First-principles data

LDA gives a sheet of MoSSe a work function Φ of 5.51 eV.

rVV10 gives WSTe in P-6m2 a mass density of 8.547 g/cm^3, a ⟨d_NN⟩ of 2.611 Å, a unit-cell edge length a of 3.389 Å, a lattice parameter c of 13.42 Å and a mean distance between the tungsten site and the 6 closest atoms of 2.611 Å.

GGA-PBE predicts that orthorhombic In₂AlP₂Sb in Imm2 ([001] axis strained uniaxially by +2%) has a calculated band-gap energy of 0.21 eV.

PET-MAD-S 1.6 (machine-learned potential) predicts that rhombohedral zinc metastannate in R3̄ (using the ZnGeO₃ cell parameters) has a Hill-averaged shear modulus G_H of 74.97 GPa, a VRH Young's modulus of 208.5 GPa, a stiffness matrix element C11 of 470.4 GPa, a stiffness matrix element C12 of 323.0 GPa, a stiffness matrix element C13 of 255.3 GPa and a stiffness matrix element C33 of 341.6 GPa.

GGA-PBE predicts that rhombohedral ordered Ga₀.₅Al₀.₅P in R3m has an average electron effective mass of 0.26 m0.

MACE-MPA-0 (machine-learned potential) gives rhombohedral BaAl₂NbO₆ in R32 (remark: without LO-TO splitting) a highest phonon wavenumber at q = 0 (without LO–TO splitting) of 768 cm-1.

PBE+D3(BJ) gives monoclinic WMo₂S₆ in Cm ([010] axis strained uniaxially by -0.75%) a unit-cell edge length a of 12.16 Å, a lattice parameter b of 3.131 Å, a lattice parameter c of 9.445 Å, a mass density of 6.106 g/cm^3, a ⟨d_NN⟩ of 2.398 Å and a minimum first-shell distance around Mo of 2.395 Å.

GGA-PBE predicts that monoclinic manganese phosphorus trisulfide in C2/m (ε_biax = +1.6% in the (001) plane) has a net magnetic moment μ of 0.00 μB/atom.

LDA predicts that h-tungsten trioxide in P6/mmm (P = 6 GPa) has a directionally averaged hole effective mass (harmonic mean) of 1.825 m0.

GGA-PBEsol predicts that C54 TiGe2 in Fddd (-0.75% uniaxial strain along [010]) has a volume of 15.4 Å³/atom. In the lab, unstrained TiGe2 (Fddd) shows a volume of 15.97 Å³/atom (diffraction).

GGA-PBEsol predicts that tetragonal Al₂NP in P4̄m2 has a bulk elastic modulus of 125 GPa.

PET-OMat-S (machine-learned potential) gives orthorhombic Ni₂GaAs in Pmc2₁ (+4.5% shear, axes [010] and [001]) a strain energy per atom of 7.709 meV atom⁻¹ and a tangential stress of 3.981 GPa.